When Sc4AsTe2Se2 (space group C2/m, monoclinic) is calculated with HSE06 hybrid DFT, the computed VBM–CBM gap is 0.00 eV.
When Zn substituting for Ge in β-Ge3N4 (space group P63/m) (1 in 18) is calculated with SOGGA (remark: doubtful: the moment doesn't fit the electron count, so bands are partly filled on this k-mesh), the total magnetization of the cell is 1.667 μ_B and the maximum local spin moment is 0.423 μ_B.
We ran DFT-LDA on KHg2AlS4(100) (space group I222, orthorhombic) (t_film = 12.8 Å) (remark: doubtful: it includes the strain energy of another functional's geometry) and found that its surface energy is 0.52 J/m2.
We ran r²SCAN+D3(BJ) on Ir substituting for Ga in beta-GaSe (space group P63/mmc) (1 in 16) (remark: doubtful) and found that its total magnetization of the cell is 0.222 μ_B and its maximum local spin moment is 0.133 μ_B.
We ran DFT (PBEsol) on the Si(Nb) defect in cubic pyrochlore calcium pyroniobate (substitution level 1/8) and found that its computed widest DOS gap near the Fermi level E_F is 2.611 eV and its computed energy gap between occupied and unoccupied states is 0.000 eV. In experiments on undoped Ca2Nb2O7 (phase not stated), the band gap is 4.3 eV (powder).
When CsLiCd3O4(010) (space group Cm, monoclinic) (t_film = 7.5 Å) is calculated with HSE06 hybrid DFT, the ionization potential (IP) is 5.34 eV.
When SrCa5V4O14 (space group Amm2) is calculated with r2SCAN meta-GGA (remark: doubtful: the cell and its end members may not have kept one structure), the E_mix (ref. Sr3V2O7 and Ca3V2O7, both I4/mmm) is 9.010 meV per atom.
When Pt3Cu7(010) (space group C2/m, monoclinic) (t_film = 7.5 Å) is calculated with MEAM (force field), the surface energy is 1.73 J/m2.
When Ge substituting for Se (4-fold site) in Bi2Se3O10 (space group C2/c) (1 in 6) is calculated with HSE06 hybrid DFT, the computed widest DOS gap near the Fermi level E_F is 3.326 eV, the computed energy gap between occupied and unoccupied states is 1.210 eV, the total magnetization of the cell is 2 μ_B and the maximum local spin moment is 0.320 μ_B.
We ran MACE-MPA-0 (machine-learned potential) on Fe2CoNi3(100) (space group Cmmm, orthorhombic) (t_film = 6.9 Å) and found that its surface energy is 2.52 J/m2.
We ran N12-SX on FrScSe2(11-20) (space group P6_3/mmc, hexagonal) (t_film = 6.0 Å) and found that its computed direct gap E_g,dir is 2.138 eV.
When the Ni(Si) defect in Fe2Al3Si (space group Fd-3m, cubic) (substitution level 1/4) is calculated with HSE06 hybrid DFT, the electronic DOS in a window of about ±0.4 eV centered on the Fermi energy is 0.341 states/eV per atom.
When YbIr (space group Pm-3m) is calculated with PET-OMat-S (machine-learned potential), the average volume per atom is 19.1 A^3/atom. In the lab, YbIr (Pm-3m) shows a volume of 18.73 Å³/atom (diffraction).
We ran r2SCAN meta-GGA on the Cd(Ag) defect in W4Ag (space group I4/m, tetragonal) (substitution level 1/5) and found that its lattice parameter a is 7.140 Å, its lattice parameter c is 3.189 Å, its mean dopant–neighbour distance over the 14 closest atoms is 2.974 Å and its ΔV/V (per-atom volumes) is 0.514 %.
We ran r2SCAN meta-GGA on In4S3Se3(100) (space group C2, monoclinic) (t_film = 9.8 Å) and found that its surface energy is 0.37 J/m2.
When the Fe(Ni) defect in Ni2Cu4Al9 (space group P-3m1, trigonal) (substitution level 1/6) is calculated with r2SCAN meta-GGA, the electronic DOS in a window of about ±0.4 eV centered on the Fermi energy is 0.207 states/eV per atom.
When the (100) surface of WRuO4 (space group Cmmm) (10.2 Å film) is calculated with DFT (PBEsol), the electronic DOS in a window of about ±0.2 eV centered on the Fermi energy is 0.596 states/eV per atom.
We ran DFT (PBEsol) on SrAu2Ag2 (space group I4/mmm, tetragonal) and found that its incompressibility is 78 GPa.
We ran HSE03 on NaLiBeGeSe4 (space group I-4, tetragonal) and found that its computed VBM–CBM gap is 2.87 eV.
When CoAl3 (space group P63/mmc) is calculated with r2SCAN meta-GGA, the lattice parameter a is 4.116 Å and the lattice parameter c is 7.500 Å.
When BaMgY2O5 (space group Immm, orthorhombic) is calculated with TPSS (remark: doubtful: it includes the strain energy of another functional's geometry), the E_form is -3.25 eV atom⁻¹.
We ran DFT (PBEsol) on SrCuAsF (space group P4/nmm, tetragonal) (remark: without LO-TO splitting) and found that its highest Γ-point phonon frequency is 294 cm-1.
When Pb6STe5(10-10) (space group P-3m1, trigonal) (t_film = 3.9 Å) is calculated with vdW-DF-cx, the computed direct gap E_g,dir is 0.376 eV.
We ran r2SCAN meta-GGA on the Ga(Mg) defect (site 1 of 2) in magnesium orthosilicate (Mg2SiO4) (space group P-3m1, trigonal) (substitution level 1/12) and found that its total magnetization of the cell is 1 μ_B and its maximum local spin moment is 0.400 μ_B.
When the Au(Cu) defect in wurtzstannite copper zinc silicon selenide (substitution level 1/8) is calculated with DD-PBE0, the computed widest DOS gap near the Fermi level E_F is 1.303 eV and the computed energy gap between occupied and unoccupied states is 1.303 eV. Experimentally, undoped Cu2ZnSiSe4 (wurtz-stannite, Pmn21) has a band gap of 2.2 eV (300 K, indirect).
We ran HISS on FePt4Pd (space group P4/mmm, tetragonal) and found that its computed VBM–CBM gap is 0.00 eV.
When the (100) surface plane of ruthenium diboride (RuB2) (space group Pmmn, orthorhombic) (t_film = 18.5 Å) is calculated with HSE06 hybrid DFT, the vacuum work function is 5.06 eV.
When a neutral S-on-Pt antisite in PtSTe (space group C2/m) (36-atom cell, from the pure elements) is calculated with SOGGA11 (remark: doubtful: it includes the strain energy of another functional's geometry), the E_form is 2.14 eV.
When the Sb(Nb) defect in BaNbO3 (space group P6_3/mmc, hexagonal) (substitution level 1/8) is calculated with M08-SO (remark: doubtful), the computed widest DOS gap near the Fermi level E_F is 3.698 eV.
We ran DFT (PBEsol) on Sr2TaNb4CO8 (space group C2, monoclinic) (distant dopant pair) (remark: doubtful) and found that its defect–defect interaction energy (negative if attractive) is 0.074 eV.
When a 2D sheet of VTeI (space group P2_1/m, monoclinic) (layer count 2) is calculated with MVS, the electron affinity (EA) is 4.76 eV.
When the Li(Cu) defect in Sc3Cu4Ge4 (space group Immm, orthorhombic) (25% Li doping) is calculated with r²SCAN+SOC, the electronic DOS in a window of about ±0.4 eV centered on the Fermi energy is 0.240 states/eV per atom.